DFT results

When ZnGa2SeS3 (Cm) is calculated with HISS+SOC, the mean atomic volume is 21 Å³ per atom.

We ran r2SCAN+D3(BJ) on ordered Zr2PSe1.5S0.5 (Pm) and found that its mean atomic volume is 22 Å³ per atom.

We ran HSE06 on ordered Ga0.625Al0.375Sb (Amm2) and found that its mean atomic volume is 29 Å³ per atom.

We ran r2SCAN0 on Ga4Al2AsSb5 (P3m1) and found that its mean atomic volume is 27 Å³ per atom.

Experiment gives TiO2 (P42/mnm) a volume of 10.38 Å³/atom (diffraction). When rutile titanium dioxide (P42/mnm) is calculated with r2SCAN, the mean atomic volume is 10 Å³ per atom.

We ran PBEsol on Ta4WCr (P4/mmm) and found that its mean atomic volume is 16 Å³ per atom.

We ran revTPSS on RuPtZnAl (F-43m) and found that its mean atomic volume is 13 Å³ per atom.

We ran PBEsol on ordered SrGe2Te2.5S0.5 (C2/m) and found that its mean atomic volume is 28 Å³ per atom.

Measurements on unstrained TeO3 (R-3c) find a volume of 11.35 Å³/atom (diffraction). We ran r2SCAN on TeO3 (R-3c) (+2.4% biaxial strain in the (0001) plane) and found that its mean atomic volume is 12 Å³ per atom.

We ran PBEsol on Hf2VW (Fm-3m) and found that its mean atomic volume is 18 Å³ per atom.

When NiCoO2 (R-3m) is calculated with r2SCAN+rVV10, the mean atomic volume is 9 Å³ per atom.

We ran r2SCAN on ScAl2 (P6/mmm) and found that its mean atomic volume is 18 Å³ per atom.

We ran r2SCAN on Si4GeC3 (P-43m) (+0.8% biaxial strain in the (001) plane) and found that its mean atomic volume is 13 Å³ per atom.

We ran PET-OMat-S (machine-learned potential) on NbMo2Si6 (C222) and found that its mean atomic volume is 14 Å³ per atom.

We ran r2SCAN+rVV10 on Ni2RhAl (P4/mmm) and found that its mean atomic volume is 12 Å³ per atom.

In the lab, WO3 (P21/c) shows a volume of 13.24 Å³/atom (diffraction). When tungsten trioxide (Pbcm) is calculated with PET-OMat-S (machine-learned potential) (remark: doubtful), the mean atomic volume is 14 Å³ per atom.

We ran PET-OMat-S (machine-learned potential) on Sr2Ag2PAs (Amm2) and found that its mean atomic volume is 25 Å³ per atom.

When GaInNAs (Pmn21) is calculated with optB88-vdW, the mean atomic volume is 19 Å³ per atom.

When zinc-blende Si0.5Ge0.5 (F-43m) (+1.5% uniaxial strain along [110]) is calculated with WC, the mean atomic volume is 22 Å³ per atom.

When ScHf2N3 (Immm) is calculated with AM05, the mean atomic volume is 11 Å³ per atom.

When ordered SrNiRuSi0.5Ge1.5 (C2) is calculated with PET-OMat-S (machine-learned potential), the mean atomic volume is 19 Å³ per atom.

When RuCuP (F-43m) is calculated with r2SCAN+SOC, the mean atomic volume is 13 Å³ per atom.

When NaHTe (P21/m) is calculated with HSE06, the mean atomic volume is 24 Å³ per atom.

When NaSbSe2 (R-3m) (-1.5% biaxial strain in the (11-20) plane) is calculated with PET-OMat-S (machine-learned potential), the mean atomic volume is 26 Å³ per atom.

When IrSnTe4 (C2/m) (+3% uniaxial strain along [001]) is calculated with PET-OMAD-S (machine-learned potential), the mean atomic volume is 27 Å³ per atom.

As measured, CaSiO3 (P-1) has a volume of 13.23 Å³/atom (diffraction). When davemaoite (calcium metasilicate) (Pm-3m) is calculated with PBEsol, the mean atomic volume is 9 Å³ per atom.

We ran PET-MAD-S 1.6 (machine-learned potential) on Ag2InScSe3S (P1) and found that its mean atomic volume is 27 Å³ per atom.

When ordered Sn2Se1.5S1.5 (P2/m) is calculated with r2SCAN+rVV10, the mean atomic volume is 25 Å³ per atom.

When ordered W0.25Mo0.75N (P-3m1) is calculated with r2SCAN, the mean atomic volume is 10 Å³ per atom.

We ran Stillinger-Weber (force field) on Zn6S2TeSe3 (P1) (-0.75% uniaxial strain along [001]) and found that its mean atomic volume is 23 Å³ per atom.

When ReFe2Ni (P4/mmm) (at 2.5 GPa) is calculated with mBEEF (remark: doubtful), the mean atomic volume is 11 Å³ per atom.

We ran PBEsol on Ga3AlAsSb3 (Cm) and found that its mean atomic volume is 27 Å³ per atom.